{"compound": "delta′-dititanium nitride", "system": "Sb incorporated on the Ti sublattice, 1 in 20", "method": "r2SCAN+D3(BJ)+SOC", "remark": "doubtful: it includes the strain energy of another functional's geometry", "substitution energy [eV]": 4.54}
{"compound": "hafnium zirconium palladium arsenide Hf₂ZrPd₄As₄", "space_group": "I4̄2m", "method": "r2SCAN", "ΔEf [eV/atom]": -0.78}
{"compound": "rhombohedral potassium metaniobate", "space_group": "R3m", "system": "Ga incorporated on the Nb sublattice, 1 in 9", "method": "N12", "remark": "doubtful: it includes the strain energy of another functional's geometry", "substitution energy [eV]": 7.11}
{"compound": "Al2VO5", "space_group": "Cmcm", "method": "PBEsol", "mean atomic volume [Å3/atom]": 10.0}
{"compound": "intermetallic Sc₂Zn", "space_group": "Pnma", "method": "PBEsol", "mean atomic volume [Å3/atom]": 19.7}
{"compound": "InGa₃P₃As", "space_group": "R3m", "system": "Se incorporated on the As sublattice, 1 in 4", "method": "rev-vdW-DF2", "remark": "doubtful: it includes the strain energy of another functional's geometry", "substitution energy [eV]": -0.14}
{"compound": "rutile tungsten(IV) oxide", "experiment": "WO2 (P21/c): volume = 11.09 Å³/atom (diffraction)", "method": "r2SCAN", "mean atomic volume [Å3/atom]": 11.1}
{"compound": "CsLiTeCl6", "space_group": "P312", "system": "(11-20) surface, 9.9 Å film", "method": "LDA", "ionisation energy [eV]": 6.16}
{"compound": "nickel disilicide (NiSi₂)", "system": "(311)-oriented slab, about 15 Å thick", "method": "r2SCAN", "vacuum work function [eV]": 4.98}
{"compound": "yttrium chromium manganese oxide Y₂CrMnO₆", "space_group": "P2₁/c", "system": "(010)-oriented surface, 11.3 Å film", "method": "HSEsol", "remark": "not the ground state", "largest local magnetic moment (spin contribution) [Bohr magnetons]": 3.427}
{"compound": "tetragonal WO3", "space_group": "P4/ncc", "system": "Er substituting for W, 25% Er", "method": "PBEsol", "a [Å]": 5.395, "c-axis lattice parameter [Å]": 8.039, "average distance from the dopant site to its 5 nearest neighbors [Å]": 2.102, "per-atom volume change ΔV/V0 [%]": 7.873}
{"compound": "Al6N4PSb", "space_group": "Cm", "system": "neutral N vacancy (site 3 of 4), 24-atom cell", "method": "HSE12s+SOC", "density of states within about 0.4 eV of the Fermi energy [states/eV per atom]": 0.100}
{"compound": "EuFe2P2", "space_group": "I4/mmm", "system": "(101) surface, 10.6 Å film", "method": "PBEsol", "density of states within about 0.2 eV of the Fermi energy [states/eV per atom]": 1.216, "spin polarization near the Fermi level [%]": 39.06, "largest local magnetic moment (spin contribution) [Bohr magnetons]": 6.675}
{"compound": "tin platinum oxide SnPtO₄", "space_group": "I4₁md", "system": "(110)-oriented surface, 11.6 Å film", "method": "r2SCAN", "calculated bandgap [eV]": 0.57}
{"compound": "indium aluminum arsenide InAl₂As₃", "space_group": "Cmc2₁", "method": "PBEsol", "calculated minimum direct energy gap [eV]": 1.142}
{"compound": "strontium zirconium oxide Sr₂ZrO₄", "space_group": "Pbam", "system": "(010)-oriented surface, 15.3 Å film", "method": "r2SCAN", "electron affinity χ [eV]": 0.98}
{"compound": "intermetallic LaY₂Sc₂(100) surface", "space_group": "P4/mbm", "system": "9.1 Å film", "method": "PBEsol", "vacuum work function [eV]": 3.21}
{"compound": "intermetallic Zr₆GaAl", "space_group": "P6̄m2", "system": "neutral Ga-on-Zr antisite defect (site 1 of 2), 48-atom cell", "method": "HSE06", "density of states within about 0.4 eV of the Fermi energy [states/eV per atom]": 0.614}
{"compound": "Ti2TeSe6", "space_group": "C2/m", "method": "rVV10", "mean atomic volume [Å3/atom]": 25.4}
{"compound": "niobium nickel germanide NbNiGe", "space_group": "Pnma", "system": "(100)-oriented surface, 9.4 Å film", "method": "HSE06", "vacuum work function [eV]": 4.76}
{"compound": "intermetallic CoCu₃Al₆(112̄0) surface", "space_group": "P3m1", "system": "6.1 Å film", "method": "PBEsol", "vacuum work function [eV]": 4.64}
{"compound": "intermetallic TiRuFeAl(110) surface", "space_group": "F4̄3m", "system": "6.3 Å film", "method": "PBEsol", "γ_surf [J/m²]": 2.62}
{"compound": "rutile titanium(IV) oxide", "space_group": "P4₂/mnm", "experiment": "volume = 10.38 Å³/atom (diffraction)", "method": "PBEsol", "mean atomic volume [Å3/atom]": 10.3}
{"compound": "3R-lithium titanium disulfide", "space_group": "R3̄m", "system": "neutral Ti-site vacancy, 52-atom cell", "method": "r2SCAN", "density of states within about 0.4 eV of the Fermi energy [states/eV per atom]": 0.443}
{"compound": "intermetallic IrCu₃(101̄0) surface", "space_group": "P6₃/mmc", "system": "13.4 Å film", "method": "HISS", "remark": "doubtful: it includes the strain energy of another functional's geometry", "γ_surf [J/m²]": 2.07}
{"compound": "GaAl₆P₂As₅", "space_group": "R3m", "system": "Si incorporated on the Al sublattice (site 6 of 6), 1 in 18", "method": "HSE06", "remark": "doubtful: the k-mesh, or the interpolation on it, may be too coarse", "calculated largest eigenvalue gap in the neighborhood of the Fermi level [eV]": 1.597, "total magnetic moment per cell [Bohr magnetons]": 1, "largest local magnetic moment (spin contribution) [Bohr magnetons]": 0.093}
{"compound": "Pb5STe4", "space_group": "C2/m", "system": "(110) surface, 8.5 Å film", "method": "HSE06", "electron affinity χ [eV]": 3.51}
{"compound": "ferroelectric lithium metaniobate", "system": "S incorporated on the O sublattice, 1 in 24", "method": "r2SCAN", "substitution energy [eV]": 4.19}
{"compound": "B6P5Sb", "space_group": "Cm", "system": "Ge substituting for P (site 4 of 5), 1 in 10", "method": "HSE06", "remark": "doubtful: it includes the strain energy of another functional's geometry", "substitution energy [eV]": 2.18}
{"compound": "intermetallic Pd₂NiZn", "space_group": "P4/mmm", "system": "neutral Ni-site vacancy, 32-atom cell", "method": "EV93", "density of states within about 0.4 eV of the Fermi energy [states/eV per atom]": 0.883, "spin polarization near the Fermi level [%]": -46.46, "total magnetic moment per cell [Bohr magnetons]": 4.65, "largest local magnetic moment (spin contribution) [Bohr magnetons]": 0.702}
{"compound": "silver copper indium selenide Ag₂CuInSe₄", "space_group": "I4̄2m", "system": "(100)-oriented surface, 14.2 Å film", "method": "r2SCAN", "mean distance to the closest neighbouring atom [Å]": 2.457, "film thickness measured between the outermost atomic centers [Å]": 13.35, "min. internuclear distance [Å]": 2.378}
{"compound": "ZrTeS₄", "system": "Se incorporated on the S sublattice (next to 2 Te and 1 Zr) in a sheet, 1 in 48", "method": "LDA", "remark": "doubtful: the cells may differ in a second way, such as a distortion that only some of them made, so their differences needn't come from the stated change", "ionisation energy [eV]": 6.34}